Simulation summary

| Compound | Space group | Functional | Result | measured |
|---|---|---|---|---|
| ZrMgN2 | I4_1/amd, No. 141 | r2SCAN | calculated band gap 1.0 eV | - |
| CsCl-type TlI | Pm-3m | r2SCAN | density 7.19 g/cm³; energy above competing phases 20 meV/atom; cohesive energy 2.41 eV/atom | density 7.45 g/cm³ (red cubic), cohesive energy 98.9 kcal/mol (CsCl type) |
| elemental bromine | Cmcm, No. 63 | r²SCAN+D3 | volume 32 Å³ per atom | Br (Cmce): volume 31.89 Å³/atom (5 K, diffraction) |
| Fe2NaO3 | P2, No. 3 | r²SCAN+U | density 4.78 g/cm³ | - |
| ScY7O12 | R-3, No. 148 | HSE06 | calculated least direct gap 5.92 eV | - |
| CrGaO3 | Pnma, No. 62 | r²SCAN+U | energy of formation -2.2 eV per atom | - |
| cubic perovskite potassium trifluoroberyllate | - | HSE06 | calculated band gap 10.4 eV | - |
| iron mononitride | P4_2/mmc, No. 131 | r2SCAN | density 5.62 g/cm³; energy above competing phases 252 meV/atom; cohesive energy 4.61 eV/atom; states at Fermi level 0.47 per eV per atom | - |